| crystal | symmetry | case | theory | computed band-gap energy [eV] | observed |
|---|---|---|---|---|---|
| TlFeO(CO3) | P21212, No. 18 | - | r²SCAN+U | 1.34 | - |
| HfMnZn2 | P-3m1, No. 164 | - | r2SCAN | 0.00 | - |
| RbBaNbO4 | P21/c | - | HSE06 | 5.93 | - |
| VGa | P4/mmm, No. 123 | NM calculation | r2SCAN | 0.00 | VGa (phase not stated): band gap 0 eV (a metal, no gap) |
| NbMn2 Laves phase | - | - | r2SCAN | 0.00 | - |
| Re4MnSi2 | Cmme, No. 67 | NM calculation | r2SCAN | 0.00 | - |
| CuBe2GaTe4 | I-4, No. 82 | - | r2SCAN | 1.09 | - |
| Zn3TeS2 | Cc, No. 9 | - | HSE06 | 2.58 | - |
| HgSnS | P21/m, No. 11 | - | HSE06 | 0.00 | - |
| Fe2IrPd | R-3m, No. 166 | - | r2SCAN | 0.00 | - |
| Sc2TiIr5B2 | P4/mbm | - | r2SCAN | 0.00 | - |
| ZnAl2Se4 | P-3m1 | - | HSE06 | 0.83 | ZnAl2Se4 (I-4): band gap 3.52 eV (13 K, optical energy gap) |